Simulation summary

B1 In1 N1 Sb1 (P3m1), biaxial ε∥ = +1.2%, (0001) plane by PET-MAD-S 1.6 (machine-learned potential) => elastic strain energy 3.477 meV atom⁻¹, ⟨σ∥⟩ (tension positive) 2.612 GPa
Al1 Ru2 W1 (Fm-3m) by GGA-PBEsol (remark: without LO-TO splitting) => maximum zone-center phonon frequency (no LO-TO splitting) 315 cm-1
As3 Ga1 In2 (Imm2) by GGA-PBEsol => lowest zone-centre optic mode frequency (negative when imaginary) 52.55 cm-1
BaSnO2 (P4mm), -0.75% biaxial strain in the (001) plane by PBE+D3 => calculated direct gap Eg,dir 1.421 eV
Al1 Ga1 In1 P3 (Cm), +1% axial strain along [010] at fixed cross-section by GFN1-xTB (tight binding) => elastic strain energy 0.845 meV atom⁻¹, uniaxial tensile stress (negative in compression) 1.189 GPa
Al8 As10 Ga1 In1 (Cm), biaxial ε∥ = +2%, (100) plane by GGA-PBE => orientationally averaged effective hole mass (harmonic average) 0.168 m_e, elastic strain energy 8.149 meV atom⁻¹, ⟨σ∥⟩ (tension positive) 2.645 GPa
Cd4 Hg1 S2 Te3 (Cm) by MACE-MPA-0 (machine-learned potential) (remark: without LO-TO splitting) => maximum zone-center phonon frequency (no LO-TO splitting) 253 cm-1
Mg1 O6 Pt1 Sr3 (R-3c), -2.4% axial strain along [1-100] at fixed cross-section by GGA-PBE (remark: doubtful) => CBM effective mass 5.39 m_e
Ca1 Cd2 P2 (P-3m1), at a pressure of 6 GPa by GW (G₀W₀@PBE) => calculated direct gap Eg,dir 1.716 eV [experiment: Ca1 Cd2 P2 (P-3m1) at ambient pressure: band gap 1.58 eV (powder, photoluminescence)]
Sb1 Te4 Y1 (P-6m2), in the BiSbTe4 lattice by PBE+D3(BJ) => ⟨dNN⟩ 3.041 Å, average of the 6 shortest interatomic distances from the Y site 3.009 Å
Ga2Al2N3As (R3m) by GGA-PBE => ρ_calc 4.772 g/cm3, ⟨dNN⟩ 2.013 Å, lattice parameter a 3.285 Å, lattice parameter c 34.67 Å, average of the 4 shortest interatomic distances from the N site 1.978 Å
C1 Ca6 P2 Te1 (P4/mmm) by HSE06@PBE => calculated band gap Eg 0.57 eV
Ni1 Si2 Ti1 (P4/mmm), biaxial ε∥ = -1.5%, (110) plane by GGA-PBEsol => volume per atom 12.2 Å3/atom
CuAu-ordered GaInP2, (001)-plane biaxial strain: +2.4%, cell clamped out of plane by GFN1-xTB (tight binding) => elastic strain energy 12.93 meV atom⁻¹, ⟨σ∥⟩ (tension positive) 3.389 GPa
In2GaAlS6 (R3) by MACE-MPA-0 (machine-learned potential) => E_form -0.61 eV/atom
cubic CaSnO3 by GGA-PBEsol (remark: doubtful) => orientationally averaged effective hole mass (harmonic average) 1.013 m_e
La3Ge2N3O4 (I-4m2) by r²SCAN+D3(BJ) => calculated direct gap Eg,dir 1.497 eV
O3 S1 Sn2 (R-3m) by r²SCAN => E_form -1.36 eV/atom
Ge1 Ni4 Si3 (R3), (10-10)-plane biaxial strain: -2.25%, cell clamped out of plane by GGA-PBE => DOS near EF (about ±0.2 eV) 0.335 states/eV per atom, elastic strain energy 14.75 meV atom⁻¹, ⟨σ∥⟩ (tension positive) -9.238 GPa
MgSc6HfO12 (C2) by LDA (remark: doubtful: it includes the strain energy of another functional's geometry) => E_form -3.58 eV/atom
β-NiMn by GGA-PBEsol => ρ_calc 7.980 g/cm3, ⟨dNN⟩ 2.486 Å, lattice parameter a 2.870 Å, average of the 12 shortest interatomic distances from the Mn site 2.614 Å [experiment: a = 2.97 Å (β, cubic, powder, precipitate isolated from aged Fe-Ni-Mn martensite, X-ray diffraction)]
Bi1 Cr1 Mn1 P1 (P3m1) by PET-OMat-S (machine-learned potential) => bulk modulus B0 63 GPa
Sb2 Te3 (Pnma), (100)-plane biaxial strain: +3%, cell clamped out of plane by r²SCAN0 (remark: doubtful) => calculated band gap Eg 1.65 eV [experiment: unstrained Sb2 Te3 (tetradymite, R-3m): band gap 0.3 eV (298 K)]
Co1 Cu1 Ni1 (P3m1) by GGA-PBEsol => volume per atom 10.8 Å3/atom
Ge1 Nb1 Si5 W2 (Cm) by GGA-PBEsol => DOS near EF (about ±0.2 eV) 0.268 states/eV per atom
Ca1 O6 Sr1 Ti2 (Amm2), biaxial ε∥ = -3%, (001) plane by GGA-PBEsol => CBM effective mass 0.61 m_e
Al1 As1 In2 P2 (P3m1) by GGA-PBEsol => second-order elastic constant C13 38.64 GPa, second-order elastic constant C33 131.1 GPa, second-order elastic constant C44 29.63 GPa, Poisson's ratio (Voigt–Reuss–Hill average) 0.287, Vickers hardness (empirical model) 5.102 GPa, polycrystalline longitudinal elastic wave velocity vl 5.047 km/s
Ba2 La1 Nb1 O6 (C2/m), biaxial ε∥ = -2%, (001) plane by RPBE => calculated direct gap Eg,dir 3.294 eV
Co1 Fe1 Ni1 (Pmm2) by GGA-PBE => magnetic moment 1.61 μB/atom [experiment: Fe0.333Co0.333Ni0.333 (alloy, Fm-3m): saturation moment per atom 1.702 μB (5 K, SQUID magnetometry)]
Zr (Ibam) by MACE-MPA-0 (machine-learned potential) => energy relative to bcc -60.64 meV atom⁻¹
Si4 Ti1 V1 (Amm2), biaxial ε∥ = -1.2%, (010) plane by GGA-PBEsol => calculated band gap Eg 0.00 eV
NaCl-type WN by r²SCAN => ρ_calc 16.05 g/cm3, ⟨dNN⟩ 2.171 Å, lattice parameter a 4.343 Å, closest interatomic contact involving tungsten 2.171 Å [experiment: a = 4.12 Å (cubic, powder X-ray diffraction); WN (phase not stated): density 15940 kg/m³]